When Co4Ni3Pd (space group P-6m2) is calculated with DFT-PBEsol, the theoretical VBM–CBM gap is 0.00 eV.
When the (10-10) face of Zr3IrRh2Zn3 (space group P-62m) (18.8 Å film) is calculated with hybrid DFT (HSE06), the theoretical VBM–CBM gap is 0.00 eV.
When the (100) face of CrB-type vanadium monoboride (space group Cmcm) (6.0 Å film) is calculated with SCAN+rVV10, the near-Fermi-level density of states (DOS, window half-width ≈ 0.2 eV) is 0.775 states/eV per atom.
When H at the N position in Zr3GaN (space group Cmcm) (1 in 6) is calculated with DFT-PBEsol, the substitutional energy is 3.88 eV.
We ran hybrid DFT (HSE06) on Ni at the Si position (site 2 of 2) in 4H-silicon carbide (1 in 16) (remark: doubtful: it includes the strain energy of another functional's geometry) and found that its substitutional energy is 4.41 eV.
We ran BEEF-vdW on Lu5Tl3 (space group P63/mcm) and found that its near-Fermi-level density of states (DOS, window half-width ≈ 0.4 eV) is 0.998 states/eV per atom.
We ran DFT (r2SCAN) on a neutral Ta vacancy defect in Ta2CN (space group Cmc21) (32-atom cell, from the pure elements) and found that its E_form is 4.03 eV.
We ran DFT (r2SCAN) on the (100) face of Mg2AuGaSe4 (space group I-42m) (8.9 Å film) and found that its CBM depth below vacuum is 4.57 eV.
We ran DFT-PBEsol on the (110) face of Ti4FePd3 (space group P4/mmm) (4.0 Å film) and found that its near-Fermi-level density of states (DOS, window half-width ≈ 0.2 eV) is 1.062 states/eV per atom, its spin polarisation near the Fermi level is 9.98 % and its maximum atom-resolved spin moment is 0.768 Bohr magnetons.
When Cr at the Mo position (next to 3 S and 3 Se) in MoSSe (space group P3m1) (1 in 12) is calculated with HSE06+D3(BJ), the theoretical largest energy gap near the Fermi level is 0.910 eV and the theoretical electronic gap between occupied and empty levels is 0.910 eV. As measured, MoSSe (Janus 1H monolayer, P3m1) has an optical gap of 1.75 eV (monolayer, 77 K, photoluminescence).
When a neutral Sr vacancy defect in SrMg6Sn2 (space group P4/mmm) (36-atom cell) is calculated with DFT-PBEsol, the near-Fermi-level density of states (DOS, window half-width ≈ 0.4 eV) is 0.363 states/eV per atom.
We ran BEEF-vdW on the (001) surface of CaMgTaN3 (space group P21/m) (7.7 Å film) and found that its theoretical smallest valence-to-conduction band gap at the same k-point is 1.548 eV.